crystal	symmetry	case	method	remark	result	experiment
Mo₃B₂	P4/mbm	neutral boron vacancy (V_B), 30-atom cell, B-rich	GGA-PBE	-	formation energy 1.44 eV	-
(001)-oriented α-Fe surface	-	8.5 Å film	DFT-LDA	-	density of states within about 0.2 eV of the Fermi level 1.482 states/eV per atom; spin polarisation near the Fermi level -29.82 %; largest spin moment on one atom 2.865 μB	-
vacancy-ordered double perovskite Cs₂SnCl₆	-	neutral hydrogen at an interstitial site (Hᵢ), 36-atom cell	GGA-PBE	-	calculated widest gap near the Fermi level 1.992 eV; calculated gap between filled and empty levels 0.000 eV	undoped Cs2SnCl6 (Fm-3m): optical gap 4.53 eV (powder, diffuse reflectance)
(010)-oriented BaAl₂Si₂ surface	Pnma	4.3 Å film	GGA-PBE	-	ionization potential 3.65 eV	-
ordered GaTe₀.₅Se₀.₅	Cm	atomically thin sheet, 2 layers	PET-OMat-S+D3(BJ) (machine-learned potential)	-	cleavage energy 0.31 J/m²	-
(100)-oriented Mn₂AlSb surface	P2₁	9.9 Å film	GGA-PBE	-	surface energy 0.84 J/m²	-
A7 P	R-3m	-	r²SCAN+D3(BJ)	-	lattice constant a 3.441 Å; lattice constant c 9.036 Å; density 3.330 g/cm³; mean distance to the nearest neighbour 2.287 Å; mean distance from P to its 3 nearest neighbours 2.287 Å	P (phase not stated): density 1.82 g/cm³ (300 K)
SiO₂	I4/mcm	substitutional germanium impurity at the silicon site (Ge_Si), 1 in 8	r²SCAN+D3(BJ)	-	calculated widest gap near the Fermi level 5.027 eV; calculated gap between filled and empty levels 5.027 eV	undoped SiO2 (phase not stated): band gap 9.0 eV (300 K)
ZnHgSTe	Pmm2	Sb substituting for Te, 1 in 8	GGA-PBEsol	-	substitution energy 1.03 eV	-
(11-20)-oriented ordered Hf₀.₅Zr₀.₅N surface	P-6m2	7.9 Å film	PET-OMAD-S (machine-learned potential)	-	surface energy 2.53 J/m²	-
MgZn₇S₆Se₂	P3m1	substitutional antimony impurity at the sulfur site (Sb_S) (site 6 of 6), 5.56% Sb	HSE	doubtful: differences from other cells or methods may come from unequal k-meshes, smearings or other settings	net spin moment of the cell 0.000 μB; largest spin moment on one atom 0.000 μB	-
Ta2Nb2BC	P-3m1	-	DFT-LDA	-	formation energy -0.44 eV per atom	-
Bi2Se	P-3m1	-	DFT-LDA	-	density of states within about 0.4 eV of the Fermi level 0.563 states/eV per atom	-
Zn2SSe	P3m1	neutral Zn vacancy (next to 1 S and 3 Se), 36-atom cell, from the pure elements	DFT-LDA	doubtful: it includes the strain energy of another functional's geometry	formation energy 3.40 eV	-
Cs₃BiAs₂F₁₈	P-3	-	PET-MAD-S 1.6 (machine-learned potential)	-	shear modulus (Hill average) 8.08 GPa; Young's modulus (Hill average) 20.66 GPa; highest zone-centre vibration of the computed cell 687.3 cm⁻¹; energy of mixing from CsAsF6 and CsBiF6 in the R-3 structure 3.924 meV/atom; Poisson's ratio (Hill average) 0.279; longitudinal speed of sound in a polycrystal 2.479 km/s	-
Ni2GeSi	Pmc21	(010) surface, 16.9 Å film	optB88-vdW	doubtful: it includes the strain energy of another functional's geometry	surface energy 2.01 J/m²	-